Co$_3$NiSi$_8$ [Pmmm], (001) in-plane biaxial strain of +3%, no out-of-plane cell relaxation by LDA (remark: doubtful: the average over energy may be far from the value at the Fermi level itself, and can even change the other way) -> density of states within about 0.4 eV of the Fermi level 0.303 states/eV per atom
zinc telluride (ZnTe) [P6$_2$22] by GW (G0W0 from PBE) -> computed band gap 1.2 eV [measured: ZnTe (F-43m): band gap = 2.3 eV (300 K)]
HfTiNb$_2$Si$_4$ [Pm] by PBEsol -> energy of formation -0.8 eV per atom
SnGeS2 [Pmn21] by rev-vdW-DF2 -> longest distance from Sn to its first shell of neighbours 2.665 Å
CoNiSi$_4$ [C2/m], shear strain of +2.25% between the [010] and [001] directions by PBEsol -> mean distance to the nearest neighbour 2.289 Å, shortest distance from Co to its first shell of neighbours 2.279 Å, longest distance from Co to its first shell of neighbours 2.317 Å
fcc elemental gallium by PBEsol (remark: doubtful: it includes the strain energy of another functional's geometry) -> energy relative to the Cmce structure 13.86 meV/atom
Ca3BN2Br3 [R32], +2% biaxial strain in the (0001) plane by PBEsol -> mean electron mass 0.38 electron masses
TaWMo2P4 [Amm2], +2% biaxial strain in the (001) plane, other dimensions held by r²SCAN -> mean distance to the nearest neighbour 2.496 Å, shortest distance from P to its first shell of neighbours 2.484 Å, longest distance from P to its first shell of neighbours 2.544 Å
CaGa2PbO6 [R-3], at 3 GPa by PBEsol -> volume 13 Å³ per atom
BaPbZr2O6 [Amm2], at 12 GPa by r²SCAN (remark: doubtful) -> hole mass (harmonic mean over directions) 1.601 m_e
Sr$_2$HfTiO$_6$ [C2/m] by MACE-MPA-0 (machine-learned potential) (remark: without LO-TO splitting) -> top optical phonon 793 cm⁻¹
yttrium orthoniobate (YNbO$_4$) [P$\bar{4}$m2], under an applied pressure of 20 GPa by vdW-DF -> computed smallest direct gap 2.157 eV [measured: YNbO4 (monoclinic fergusonite, C2/c) at ambient pressure: band gap = 4.55 eV (powder, UV-vis diffuse reflectance)]